{"compound": "monoclinic perovskite bismuth manganese trioxide", "space_group": "C2/c", "method": "HSEsol", "lattice constant a [Å]": 9.475, "lattice constant b [Å]": 5.579, "lattice constant c [Å]": 9.792, "cell angle β [degrees]": 111.18, "expt.": "a = 9.569, b = 5.602, c = 9.879 Å (single crystal, 4.8 K, single-crystal X-ray diffraction, on the paper's own axes)"}
{"compound": "delafossite copper(I) ferrite", "space_group": "R-3m", "method": "HSE06 hybrid DFT", "lattice constant a [Å]": 3.038, "lattice constant c [Å]": 17.174, "expt.": "a = 3.04, c = 17.12 Å (F5_1 type)"}